First-principles data

## CrGe2O6 in P42/mnm
DFT (PBE) results
ΔH_f: -1.7 eV/atom

## Ta3Mo2Ru3B2 in Amm2
r2SCAN meta-GGA results
K_0: 279 GPa

## CaPtSi in P21/c
r2SCAN meta-GGA results
magnetic moment per atom: 0.0 Bohr magnetons per atom

## CuAu-type copper gallium selenide
r2SCAN meta-GGA results
volume: 22 Å3/atom
experiment: CuGaSe2 (I-42d): volume = 21.76 Å³/atom (293 K, diffraction)

## TaVW4Al2 in P-4m2
r2SCAN meta-GGA results
crystallographic density D_x: 13.79 g/cm^3
decomposition energy ΔE_d (compound minus competing phases): 30 meV per atom
cohesive energy: 6.61 eV/atom
total density of states (TDOS) at E_F: 0.36 per eV per atom

## thallium indium ditelluride (TlInTe2) in P42/mmc
DFT (PBE) results
volume: 36 Å3/atom
experiment: TlInTe2 (I4/mcm): volume = 32.28 Å³/atom (diffraction)

## Co3FeSe8 in R-3, j: 0.4, double counting: fixed, kelvin: 600
PBEsol+DMFT at 600 K with J = 0.4 eV and a fixed double counting, paramagnetic results
DMFT-calculated electronic gap of the paramagnet: 0.0 eV
correlation-induced mass enhancement calculated with DMFT: 1.7
linear specific-heat coefficient γ (DMFT, per f.u.): 48.8 mJ/(mol K²)
largest long-lived local moment of the paramagnet along a single axis from dynamical mean-field theory: 0.5 μB
largest equal-time local moment ⟨m_z²⟩^(1/2) from dynamical mean-field theory (DMFT): 1.43 μB

## RbMnFeS3 in C2221
r2SCAN meta-GGA results
noncollinear (NCL) energy gain ΔE vs. the lowest collinear (CL) state: 0.0 meV per magnetic atom
stabilisation energy of non-collinear magnetic order at fixed crystal structure: 0.0 meV per magnetic atom
noncoplanar energy gain ΔE vs. the lowest collinear or coplanar spin arrangement: 0.0 meV per magnetic atom
stabilisation energy of the lowest-energy order found (collinear or non-collinear) with respect to the candidate's own magnetic order: 0.0 meV per magnetic atom
net magnetic moment per magnetic atom with unconstrained spin directions: 0.00 μB
magnetisation with non-collinear order allowed: 0.00 T